Compound & Symmetry & Case & Method & Remark & Result & measured \\
\hline
monoclinic Zr$_3$Hf$_3$C$_2$N$_2$ & No. 6 & 1 + 1 superlattice & PET-OMat-S (machine-learned potential) & - & E$_f$ -1.16 eV per atom & - \\
Ge$_2$SbBiSe$_5$ & - & 2D sheet & PET-MAD-S 1.6 (machine-learned potential) & doubtful: it includes the strain energy of another functional's geometry & E$_f$ -0.25 eV per atom & - \\
Mg2CdZnSe2S2 & C2/m & 2 + 2 superlattice & r2SCAN meta-GGA & - & D$_{calc}$ 4.795 g/cm^3; average distance from each atom to its closest neighbor 2.608 Å; lattice parameter a 12.58 Å; lattice constant b 3.779 Å; cell length c 6.625 Å; lattice angle β of the conventional cell 99.56 ° & - \\
NiBr2 & - & sheet, two layers, turned 180°, Br over Br & DFT-LDA & - & CBM depth below vacuum 5.54 eV & - \\
Pb4MnFeSe4Te2 & P3m1 & 2 + 2 superlattice & DFT (PBEsol) & - & net magnetic moment μ 0.73 μB per atom & - \\
chalcopyrite MgGeAs$_2$ & - & - & MACE-MPA-0 (machine-learned potential) & - & average volume per atom 25.6 Å³ per atom & - \\
TiNbCrN3 & P-3m1 & - & DFT-LDA & - & net magnetic moment μ 0.32 μB per atom & - \\
tetragonal AlCuCoV & No. 99 & - & PET-OMat-S (machine-learned potential) & - & average volume per atom 12.4 Å³ per atom & - \\
tetragonal PtRh & No. 129 & 2 + 2 superlattice & DFT (PBE) & - & density of states within about 0.4 eV of the Fermi energy 1.530 states/eV per atom; Drude ħω_p (rms average over x, y and z) 7.276 eV; intraband plasma energy for polarisation parallel to the basal plane 7.610 eV; bare c-axis plasma frequency ω$_p$,c 6.556 eV; (ρλ)_avg over directions 4.452 10⁻¹⁶ Ω m²; basal-plane ρλ 3.996 10⁻¹⁶ Ω m² & - \\
ZrNBr & - & sheet & r2SCAN+rVV10 & - & IP 6.61 eV & - \\
AlInCdS$_4$ & - & 2D sheet, two layers, parallel, S over a deeper S & DFT-LDA & doubtful & CBM depth below vacuum 4.45 eV & - \\
Cu & - & - & MACE-MPA-0 (machine-learned potential) & - & average volume per atom 12.1 Å³ per atom & volume 11.81 Å³/atom (diffraction) \\